Calculated properties

| crystal | symmetry | case | experiment | theory | remark | result |
|---|---|---|---|---|---|---|
| YV$_2$O$_6$ | P$\bar{3}$1m | - | - | r²SCAN | - | reflectance at 589 nm 21.43 %; refractive index at 589 nm 2.724; extinction coefficient at 589 nm 0.022; refractive index at 193 nm 2.379; extinction coefficient at 193 nm 1.628 |
| Lu$_3$O | P6$_3$/mcm | on the lattice of Sc3O | - | r²SCAN | - | elastic constant C33 213.0 GPa; elastic constant C44 68.86 GPa; Poisson's ratio (Hill average) 0.276; longitudinal speed of sound in a polycrystal 4.184 km/s; transverse speed of sound in a polycrystal 2.328 km/s; elastic Debye temperature 292.8 K |
| Sn$_2$BiSbSe$_5$ | Cmc2$_1$ | - | - | PET-OMat-S (machine-learned potential) | without LO-TO splitting | top optical phonon 179 cm⁻¹ |
| diniobium carbide | P$\bar{3}$m1 | +2.4% shear strain between [1-100] and [11-20] | unstrained NbC0.5 (alloy, orthorhombic): band gap = 0 eV (a metal, no gap) | HSEsol | - | calculated band gap 0.0 eV |
| NaAg$_2$GaCl$_6$ | R3 | - | - | PBEsol | - | bulk modulus 35 GPa |
| Pt2HfGe2 | I4/mmm | - | - | PBEsol | - | density of states within about 0.2 eV of the Fermi level 0.524 states/eV per atom |
| octachloronaphthalene | P2$_1$/c | - | - | HSE06+D3 | - | density 1.926 g/cm³; mean distance to the nearest neighbour 1.529 Å; lattice constant a 11.12 Å; lattice constant b 6.238 Å; lattice constant c 11.36 Å; β of the conventional cell 117.9 ° |
| Ni2VAl | Fm-3m | - | - | MVS | - | density of states within about 0.2 eV of the Fermi level 0.902 states/eV per atom; mean Fermi velocity 2.324 10⁵ m/s |
| PbHgZnTe$_3$ | I4mm | at 4 GPa | - | SCAN | - | density of states within about 0.2 eV of the Fermi level 0.438 states/eV per atom |
| ScZrCoSi$_2$ | C2/m | - | - | PBEsol | - | density of states within about 0.2 eV of the Fermi level 0.562 states/eV per atom |
| Sr4As2ClBr | P1 | - | - | PBEsol | doubtful: it relaxed to a cell whose proportions differ from the given one's by over 8% | energy of formation -1.7 eV per atom |
| PtRh$_4$ | I4/m | - | - | HSE06 | - | elastic constant C33 452.3 GPa; elastic constant C44 178.2 GPa; Poisson's ratio (Hill average) 0.277; longitudinal speed of sound in a polycrystal 5.809 km/s; transverse speed of sound in a polycrystal 3.224 km/s; elastic Debye temperature 445.7 K |
| ζ-Fe2N-type CV$_2$ | - | +2% uniaxial strain along [100], other dimensions held | - | r²SCAN | - | density of states within about 0.4 eV of the Fermi level 0.611 states/eV per atom; energy relative to the unstrained cell 5.667 meV/atom; uniaxial stress, positive in tension 8.280 GPa |
| Nb3Ru4In | R-3m | - | - | HSE06 | - | energy of formation -0.4 eV per atom |
| Na$_2$AuCoO$_4$ | Pm | at 4 GPa | - | LMBJ | - | calculated band gap 3.2 eV |
| C6H3I3 | P212121 | - | volume = 18.62 Å³/atom (161 K, diffraction) | HSE06+D3 | - | volume 20 Å³ per atom |
| C$_{12}$H$_{28}$NiP$_2$Se$_4$ | P2$_1$/c | - | a = 9.287 Å (single crystal, 100 K, single-crystal X-ray diffraction, on the paper's own axes) | r2SCAN+rVV10 | - | lattice constant a 9.223 Å; lattice constant b 10.70 Å; lattice constant c 12.68 Å; density 2.052 g/cm³; mean distance to the nearest neighbour 1.243 Å; β of the conventional cell 128.0 ° |
| MgVI4 | P2/m | - | - | vdW-DF-cx | - | net moment 0.5 μB per atom |
| RhRu$_7$ | Fm$\bar{3}$m | - | - | MACE-MPA-0 (machine-learned potential) | - | volume 14 Å³ per atom |
| Sc2TiPd | P4/mmm | - | - | MACE-MPA-0 (machine-learned potential) | - | energy of formation -0.4 eV per atom |
| Al$_5$Zn | Pmma | - | - | PET-OMat-S (machine-learned potential) | - | energy of formation 0.0 eV per atom |
| Ti$_2$Cr | I4/mmm | -1.5% biaxial strain in the (001) plane | - | r²SCAN | - | strain normal to the (001) plane 1.652 % |
| Sb$_3$Ga$_3$N$_5$As | P3m1 | +1% biaxial strain in the (0001) plane | - | r2SCAN+rVV10 | - | density of states within about 0.4 eV of the Fermi level 0.212 states/eV per atom |
| PdNi$_{12}$Ag$_3$ | P4/mmm | - | - | PBEsol | - | net moment 0.4 μB per atom |